{"formula": "SrWO4", "sg": "I41/amd", "xc": "r2SCAN meta-GGA", "volume [Å³ per atom]": 16.9}
{"formula": "CaCoSi2O6", "sg": "C2/c", "case": "ferromagnetic", "xc": "r2SCAN meta-GGA", "volume [Å³ per atom]": 11.0, "experiment": "CaCoSi2O6 (C2/c): volume 11.09 Å³/atom (diffraction)"}
{"formula": "HfVSiGe", "sg": "Cm", "xc": "PET-OMAD-S (machine-learned potential)", "volume [Å³ per atom]": 15.5}
{"formula": "TaW", "sg": "Amm2", "xc": "DFT (PBE)", "volume [Å³ per atom]": 17.1}
{"formula": "CdMg4S5", "sg": "P3m1", "xc": "DFT (PBEsol)", "volume [Å³ per atom]": 23.0}
{"formula": "TmCd", "sg": "Pm-3m", "xc": "DFT (PBE)", "volume [Å³ per atom]": 27.1, "experiment": "volume 24.21 Å³/atom (diffraction)"}
{"formula": "CdMg5O6", "sg": "Cm", "xc": "MACE-MPA-0 (machine-learned potential)", "volume [Å³ per atom]": 12.8}
{"formula": "ordered Ge0.5Sn0.5S1.5Se0.5", "sg": "P3m1", "xc": "PBE+D3(BJ)", "volume [Å³ per atom]": 21.6}